Calculated properties

r2SCAN meta-GGA run on Cs2NaOsO6 [P1, No. 1] (remark: the magnetic order is undecided) finished: maximum local magnetic moment = 0.78 μ_B, saturation magnetization = 0.07 T, energy of the lowest non-ferromagnetic order relative to the ferromagnetic state = -2 meV per magnetic atom
r2SCAN meta-GGA run on SrTiC [P42/m, No. 84] finished: maximum local magnetic moment = 0.10 μ_B, saturation magnetization = 0.00 T, magnitude of the spin polarisation of the Fermi-level density of states = 0.00 %, energy of the lowest non-ferromagnetic order relative to the ferromagnetic state = -13 meV per magnetic atom
r2SCAN meta-GGA run on Co3WN5 [P-1, No. 2] (remark: the magnetic order is undecided) finished: maximum local magnetic moment = 1.16 μ_B, saturation magnetization = 0.00 T, magnitude of the spin polarisation of the Fermi-level density of states = 0.00 %
r²SCAN+U run on NiFeInO4 [Pc, No. 7] finished: maximum local magnetic moment = 3.85 μ_B, saturation magnetization = 0.00 T, energy of the lowest non-ferromagnetic order relative to the ferromagnetic state = -94 meV per magnetic atom; vs measured: NiFeInO4 (Fd-3m): saturation moment per atom 0.357 μB (slowly cooled from 1400 C)
r2SCAN meta-GGA run on orthorhombic terbium chromite (remark: 4f moments left out) finished: maximum local magnetic moment = 2.34 μ_B, saturation magnetization = 0.00 T, energy of the lowest non-ferromagnetic order relative to the ferromagnetic state = -36 meV per magnetic atom; vs measured: ordered moment 8.6 μB (for Tb, 1.5 K)
r2SCAN meta-GGA run on MnCo4Si3 [P4/mmm, No. 123] finished: maximum local magnetic moment = 3.33 μ_B, saturation magnetization = 0.95 T, magnitude of the spin polarisation of the Fermi-level density of states = 96 %, energy of the lowest non-ferromagnetic order relative to the ferromagnetic state = 41 meV per magnetic atom
r²SCAN+rVV10 run on RuVO5 [P21/c, No. 14] finished: maximum local magnetic moment = 1.06 μ_B, saturation magnetization = 0.00 T, energy of the lowest non-ferromagnetic order relative to the ferromagnetic state = -187 meV per magnetic atom
r²SCAN+U run on Ti7V17O56 [P-1] (remark: the magnetic order is undecided) finished: maximum local magnetic moment = 0.74 μ_B, saturation magnetization = 0.01 T, energy of the lowest non-ferromagnetic order relative to the ferromagnetic state = 0.0 meV per magnetic atom
r2SCAN meta-GGA run on Fe5PdGa6 [Immm, No. 71] finished: maximum local magnetic moment = 2.70 μ_B, saturation magnetization = 0.00 T, magnitude of the spin polarisation of the Fermi-level density of states = 0.00 %, energy of the lowest non-ferromagnetic order relative to the ferromagnetic state = -96 meV per magnetic atom
r²SCAN+U run on cuprous ferrite [I-4m2, No. 119] finished: maximum local magnetic moment = 3.71 μ_B, saturation magnetization = 0.00 T, energy of the lowest non-ferromagnetic order relative to the ferromagnetic state = -235.7 meV per magnetic atom; vs measured: CuFeO2 (delafosite, R-3m): ordered moment 4.4 μB (for Fe); CuFeO2 (delafossite, rhombohedral, R-3m): saturation moment per atom 1.25 μB (powder, in a saturating field, 8 K, pulsed-field magnetization)
r2SCAN meta-GGA run on CrVO(PO4) [C2/c] finished: maximum local magnetic moment = 2.31 μ_B, saturation magnetization = 0.00 T, energy of the lowest non-ferromagnetic order relative to the ferromagnetic state = -218 meV per magnetic atom
r2SCAN meta-GGA run on WMoCr2C4 [R-3m] finished: maximum local magnetic moment = 0.65 μ_B, saturation magnetization = 0.00 T, magnitude of the spin polarisation of the Fermi-level density of states = 0.00 %, energy of the lowest non-ferromagnetic order relative to the ferromagnetic state = -8 meV per magnetic atom
r²SCAN+U run on V2SiO6 [P1] (remark: the magnetic order is undecided) finished: maximum local magnetic moment = 1.19 μ_B, saturation magnetization = 0.24 T, energy of the lowest non-ferromagnetic order relative to the ferromagnetic state = 0.0 meV per magnetic atom
r²SCAN+U run on MgCrP4O12 [C2/c, No. 15] (remark: the magnetic order is undecided) finished: maximum local magnetic moment = 3.15 μ_B, saturation magnetization = 0.21 T, energy of the lowest non-ferromagnetic order relative to the ferromagnetic state = 0.0 meV per magnetic atom
r2SCAN meta-GGA run on Al2Mo2O7 [P-1, No. 2] finished: maximum local magnetic moment = 0.37 μ_B, saturation magnetization = 0.00 T, energy of the lowest non-ferromagnetic order relative to the ferromagnetic state = -14 meV per magnetic atom
r²SCAN+U run on TiV2O4 [P63mc, No. 186] finished: maximum local magnetic moment = 2.19 μ_B, saturation magnetization = 0.00 T, energy of the lowest non-ferromagnetic order relative to the ferromagnetic state = -136 meV per magnetic atom
r²SCAN+U run on FeAlBO4 [Pnma] finished: maximum local magnetic moment = 3.45 μ_B, saturation magnetization = 0.00 T, energy of the lowest non-ferromagnetic order relative to the ferromagnetic state = -11 meV per magnetic atom
r²SCAN+rVV10 run on MnFeSe2I [P21/c, No. 14] finished: maximum local magnetic moment = 4.32 μ_B, saturation magnetization = 0.00 T, energy of the lowest non-ferromagnetic order relative to the ferromagnetic state = -276 meV per magnetic atom
r2SCAN meta-GGA run on HfMnZn2 [P63/mmc, No. 194] finished: maximum local magnetic moment = 4.10 μ_B, saturation magnetization = 0.00 T, magnitude of the spin polarisation of the Fermi-level density of states = 0.00 %, energy of the lowest non-ferromagnetic order relative to the ferromagnetic state = -96 meV per magnetic atom
r²SCAN+rVV10 run on FeGeTe3 [Pm, No. 6] finished: maximum local magnetic moment = 2.97 μ_B, saturation magnetization = 0.00 T, magnitude of the spin polarisation of the Fermi-level density of states = 1 %, energy of the lowest non-ferromagnetic order relative to the ferromagnetic state = -109 meV per magnetic atom
r2SCAN meta-GGA run on cubic perovskite barium ruthenate finished: maximum local magnetic moment = 1.23 μ_B, saturation magnetization = 0.39 T, magnitude of the spin polarisation of the Fermi-level density of states = 59 %, energy of the lowest non-ferromagnetic order relative to the ferromagnetic state = 24 meV per magnetic atom; vs measured: saturation moment per atom 0.16 μB (3C cubic perovskite)
r2SCAN meta-GGA run on BaCa2MnPHF4 [R3m, No. 160] finished: maximum local magnetic moment = 3.84 μ_B, saturation magnetization = 0.00 T, energy of the lowest non-ferromagnetic order relative to the ferromagnetic state = -163.5 meV per magnetic atom
r²SCAN+U+rVV10 run on K2MnBr4Cl2 [C2/m, No. 12] finished: maximum local magnetic moment = 3.35 μ_B, saturation magnetization = 0.00 T, energy of the lowest non-ferromagnetic order relative to the ferromagnetic state = -4 meV per magnetic atom
r2SCAN meta-GGA run on Ni3Mo8N12 [P-31m, No. 162] (remark: the magnetic order is undecided) finished: maximum local magnetic moment = 1.36 μ_B, saturation magnetization = 0.09 T, magnitude of the spin polarisation of the Fermi-level density of states = 45 %, energy of the lowest non-ferromagnetic order relative to the ferromagnetic state = -95 meV per magnetic atom
r²SCAN+U+rVV10 run on Bi2NiO5 [P-1, No. 2] finished: maximum local magnetic moment = 1.66 μ_B, saturation magnetization = 0.00 T, energy of the lowest non-ferromagnetic order relative to the ferromagnetic state = -53 meV per magnetic atom
r²SCAN+U+rVV10 run on CrVF8 [P21/c, No. 14] finished: maximum local magnetic moment = 2.36 μ_B, saturation magnetization = 0.00 T, energy of the lowest non-ferromagnetic order relative to the ferromagnetic state = -5 meV per magnetic atom
r²SCAN+rVV10 run on Mg2Fe2Se5 [C2, No. 5] finished: maximum local magnetic moment = 3.56 μ_B, saturation magnetization = 0.00 T, energy of the lowest non-ferromagnetic order relative to the ferromagnetic state = -357 meV per magnetic atom
r2SCAN meta-GGA run on SrCaNd2Co4 [Pm, No. 6] (remark: 4f moments left out) finished: maximum local magnetic moment = 1.63 μ_B, saturation magnetization = 0.00 T, magnitude of the spin polarisation of the Fermi-level density of states = 0.00 %, energy of the lowest non-ferromagnetic order relative to the ferromagnetic state = -20 meV per magnetic atom
r²SCAN+U run on NiInO3 [R3] finished: maximum local magnetic moment = 1.56 μ_B, saturation magnetization = 0.22 T, energy of the lowest non-ferromagnetic order relative to the ferromagnetic state = 16 meV per magnetic atom
r²SCAN+U run on Mg7VO8 [Pmmm] finished: maximum local magnetic moment = 2.20 μ_B, saturation magnetization = 0.00 T, energy of the lowest non-ferromagnetic order relative to the ferromagnetic state = -142 meV per magnetic atom
r²SCAN+rVV10 run on Au2VSb [Pmmn] finished: maximum local magnetic moment = 2.03 μ_B, saturation magnetization = 0.00 T, magnitude of the spin polarisation of the Fermi-level density of states = 8 %, energy of the lowest non-ferromagnetic order relative to the ferromagnetic state = -287 meV per magnetic atom
r²SCAN+rVV10 run on Fe2NbIn [Fm-3m, No. 225] finished: maximum local magnetic moment = 2.48 μ_B, saturation magnetization = 0.00 T, magnitude of the spin polarisation of the Fermi-level density of states = 0.00 %, energy of the lowest non-ferromagnetic order relative to the ferromagnetic state = -169.5 meV per magnetic atom